Computed values

kyawthuite (bismuth antimonate) by revPBE -> electronic permittivity 5.51
weissbergite (thallium antimony sulfide) by r2SCANh -> electronic permittivity 7.81; vs measured: electronic permittivity 10.732 (300 K, refractive index dispersion)
chalcopyrite silver gallium selenide, geometry: r2SCAN by DFT-HSE06 (remark: on the structure from r²SCAN) -> electronic permittivity 6.94; vs measured: electronic permittivity 6.8 (298 K)
zincite (zinc oxide) by DFT-PBEsol -> electronic permittivity 5.32; vs measured: electronic permittivity 3.7 (wurtzite, 298 K)
zinc-blende silicon carbide by revPBE -> electronic permittivity 7.03; vs measured: electronic permittivity 6.52
orthorhombic lead hafnate (#55) by DFT-PBEsol -> electronic permittivity 6.17
ZnCr2O4 (zinc chromite) (#227), DFT+U geometry obtained with the r2SCAN functional by r2SCAN+U with independent particles and r2SCAN+U's gap -> electronic permittivity 4.86
rock-salt strontium oxide, geometry: r2SCAN by r2SCAN with independent particles and r2SCAN's gap -> electronic permittivity 3.58; vs measured: electronic permittivity 3.31 (square of refractive index, labelled sodium D line)
Bi4Ge3O12 (I-43d), on the r2SCAN+D4 structure by DFT-r2SCAN -> electronic permittivity 4.23; vs measured: electronic permittivity 4.33 (at room temperature, by infrared reflectivity, on a single crystal)
LiI (lithium iodide) (#225) by RPBE -> electronic permittivity 3.90; vs measured: electronic permittivity 3.8 (tabulated)
gamma-copper(I) iodide (#216) by revPBE+D3 -> electronic permittivity 6.37; vs measured: electronic permittivity 5.5 (optical dielectric constant)
BaGa2Si2O8 (#15) by BLYP -> electronic permittivity 2.79
rock-salt SrSe (Fm-3m) by PBE0 -> electronic permittivity 4.61; vs measured: electronic permittivity 4.9 (rock-salt)
wurtzite GaN (P63mc) by DFT-r2SCAN -> electronic permittivity 5.40; vs measured: electronic permittivity 5.4 (wurtzite)
perovskite potassium magnesium fluoride by DFT-r2SCAN -> electronic permittivity 2.03; vs measured: electronic permittivity 1.85 (single crystal, infrared reflectivity at room temperature)
AgGaTe2 (I-42d), on the r2SCAN+rVV10 structure by r2SCAN+rVV10 with independent particles and G0W0's gap -> electronic permittivity 8.90; vs measured: electronic permittivity 11.86 (chalcopyrite, in the basal plane)
DyFeO3 (dysprosium orthoferrite) (#62) by DFT-PBEsol -> electronic permittivity 15.3
zinc-blende GaP (F-43m), on the r2SCAN structure by r2SCAN with independent particles and r2SCAN's gap -> electronic permittivity 9.54; vs measured: electronic permittivity 9.1 (300 K)
zinc-blende ZnSe (F-43m) by HSEsol -> electronic permittivity 6.15; vs measured: electronic permittivity 6.1 (zincblende)
Ba2ZnSi2O7 (C2/c) by r2SCANh -> electronic permittivity 2.90
BiCu3O2(SeO3)2Cl francisite by BLYP -> electronic permittivity 6.52
BiNbO4 (Pnna) by PBE+D3 -> electronic permittivity 6.10
LiBa4Ta3O12 (P63mc) by DFT-r2SCAN -> electronic permittivity 4.33
NiTa2O6 (nickel tantalate) (#136) by DFT-PBE -> electronic permittivity 6.59